| formula | symmetry | system | functional | remark | result | measured |
|---|---|---|---|---|---|---|
| CaTeF6 | Immm | on the lattice of SrTeF6 | HSE06+BSE | - | binding energy E_b of the lowest-energy direct exciton 2.145 eV; lowest bright exciton energy 3.519 eV; refractive index n at 589 nm with electron-hole interaction 1.689 | - |
| CaScZn2Ge2 | P-3m1 | on the lattice of CaScCu2Ge2 | DFT (LDA) | - | DOS within ~0.2 eV of E_F 0.369 states/eV per atom | - |
| Nb1 Ni1 | Pmma | -1.2% uniaxial strain along [001] | PET-OMat-S (machine-learned potential) | - | strain energy 1.184 meV atom⁻¹; applied uniaxial stress (σ > 0 for tension) -2.083 GPa | - |
| C2 Ir1 U2 | I4/mmm | - | DFT (r2SCAN) | doubtful | lowest Γ-point phonon frequency excluding acoustic modes (imaginary reported as negative) 98.43 1/cm | - |
| CdCoAl4O8 | F-43m | - | r²SCAN+rVV10 | - | E_form -2.7 eV atom⁻¹ | - |
| TiTaNi5Pt | Pmm2 | - | PET-OMat-S (machine-learned potential) | without LO-TO splitting | highest-frequency Γ mode without LO–TO splitting 252 1/cm | - |
| HfMo2Si2C5 | P3m1 | - | OFR2 | - | mean atomic volume 12 Å³ per atom | - |
| Zr3TaGe2 | P-3m1 | - | DFT-PBEsol | - | DOS within ~0.2 eV of E_F 0.611 states/eV per atom | - |
| Bi1 Ni2 O8 Sb1 | Imm2 | - | DFT (r2SCAN) | - | DOS within ~0.4 eV of E_F 0.109 states/eV per atom; spin polarisation near the Fermi level 94.72 %; maximum spin magnetic moment on a single atom 1.052 μ_B | - |
| NbPdNi2Si4 | Pm | - | DFT (r2SCAN) | - | DOS within ~0.2 eV of E_F 0.342 states/eV per atom | - |
| Ga2 In1 N6 Sc3 | Amm2 | -1% biaxial strain in the (001) plane | DFT (r2SCAN) | - | electron band mass 0.14 m0 | - |
| Y2ZrIr3 | P4/mmm | +2% biaxial strain in the (001) plane, other dimensions held | DFT-PBEsol | - | average in-plane stress (σ_xx + σ_yy)/2 (tensile > 0) 6.135 GPa | - |
| Hf5 Sc1 | Cm | at 1 GPa | DFT (r2SCAN) | - | mean atomic volume 22 Å³ per atom | - |
| In1 Ni4 U1 | F-43m | +1.5% uniaxial strain along [110] | DFT-PBEsol | - | DOS within ~0.2 eV of E_F 1.525 states/eV per atom; spin polarisation near the Fermi level 30.16 %; maximum spin magnetic moment on a single atom 0.300 μ_B; strain energy 1.718 meV atom⁻¹; applied uniaxial stress (σ > 0 for tension) 2.485 GPa | - |
| Ba1 Nb1 O8 P2 | P-3m1 | +1.12% shear strain between [0001] and [1-100] | DFT (r2SCAN) | - | average nearest-neighbor distance ⟨d_NN⟩ 1.680 Å; shortest center-to-vertex distance in the Ba coordination polyhedron 2.907 Å; longest Ba–neighbour distance in the first coordination sphere 3.074 Å | - |
| PbSnSTe | P2/m | - | DFT (r2SCAN) | - | E_form -0.4 eV atom⁻¹ | - |
| Au2 Cd1 Mn1 | Fm-3m | - | TM | - | E_form -0.1 eV atom⁻¹ | - |
| N2 W1 Zn1 | P63mc | at 10 GPa | DFT-PBEsol | - | mean atomic volume 10 Å³ per atom | - |
| Mo6 P4 Zr1 | P-6m2 | - | hybrid DFT (HSE06) | doubtful: it includes the strain energy of another functional's geometry | E_form -0.6 eV atom⁻¹ | - |
| Ir4B | R-3m | on the lattice of Pt4B | DFT (r2SCAN) | - | average nearest-neighbor distance ⟨d_NN⟩ 2.242 Å; mean radius of the first coordination shell around the iridium site 2.591 Å | - |
| Ag1 Ca1 Sb1 | P-6m2 | - | WC | - | DOS within ~0.2 eV of E_F 0.195 states/eV per atom | - |
| CsReCl6 | R-3m | - | DFT-PBEsol | - | DOS within ~0.2 eV of E_F 0.607 states/eV per atom; spin polarisation near the Fermi level 99.82 %; maximum spin magnetic moment on a single atom 1.101 μ_B | - |
| ZnO | P3m1 | +3.6% biaxial strain in the (0001) plane | PET-OMAD-S (machine-learned potential) | - | mean atomic volume 12 Å³ per atom | unstrained ZnO (P63mc): volume 11.90 Å³/atom (298 K, diffraction) |
| Br5 Rb2 V1 | I4mm | -0.8% uniaxial strain along [001] | DFT-PBEsol | - | net spin moment 0.2 μB per atom | - |